Computed values

Crystal  Space group  Case  Functional  Result  experiment
orthorhombic MnAu2 intermetallic  Immm, #71  -  r²SCAN  lowest ω_opt(Γ) (< 0 if imaginary) 100.5 1/cm  -
monoclinic S5TeZn6  Cm, #8  -  Stillinger-Weber (force field)  isotropic shear modulus μ (Hill approximation) 31.67 GPa; VRH Young's modulus 84.89 GPa; Poisson's ratio (Voigt–Reuss–Hill average) 0.340; longitudinal sound velocity vl (polycrystalline) 5.455 km/s; polycrystalline shear wave velocity 2.685 km/s; Debye temperature from elastic constants 323.2 K  -
orthorhombic Al2Ga3P3Sb2  Imm2, #44  (001) biaxial strain, ε = -3%  PET-OMat-S (machine-learned potential)  E_strained − E_unstrained 14.12 meV/atom; ⟨σ∥⟩ (tension positive) -3.264 GPa  -
tetragonal Ca2MgNP  P4/mmm, #123  -  r²SCAN  volume 19 Å3/atom  -
trigonal calcium manganese phosphide (CaMn2P2)  P-3m1, #164  +1.5% strain applied along the [0001] axis  GGA-PBEsol  density of states within about 0.2 eV of the Fermi energy 0.657 states/eV per atom; spin polarisation of the electronic states near the Fermi level 15.99 %; max. atomic spin moment ms 1.679 μB; E_strained − E_unstrained 1.754 meV/atom; uniaxial stress σ (positive in tension) 2.382 GPa  CaMn2P2 (P-3m1): ordered moment = 4.2 μB (for Mn, give or take 0.5, at a low temperature, by neutron diffraction, on a single crystal)
tetragonal lanthanum gold indium germanide (LaAuInGe2)  I-4m2, #119  -  GGA-PBEsol  bulk modulus B0 84 GPa  -
orthorhombic sodium lithium oxide (NaLi2O9)  Imm2, #44  -  LAK  density of states within about 0.4 eV of the Fermi energy 0.249 states/eV per atom  -
tetragonal CaMn2Bi2 intermetallic  I4/mmm, #139  at 0.5 GPa  SOGGA  magnetic moment 0.0 μ_B/atom  -
tetragonal strontium iridium gallium nitride (Sr2IrGaN)  P4/mmm, #123  -  optB88-vdW  density of states within about 0.2 eV of the Fermi energy 0.592 states/eV per atom  -
Hg2SeS  C2/m  -  HSE  me* 0.32 m_e  -
tetragonal NiCuAl2 intermetallic  P4/mmm, #123  -  BEEF-vdW  bulk modulus B0 137 GPa  -
CaSnO3  Cmcm  +2% uniaxial strain along [100], other dimensions held  LMBJ  computed energy band gap 4.4 eV  unstrained CaSnO3 (Pnma): optical gap = 4.44 eV (at an unstated temperature)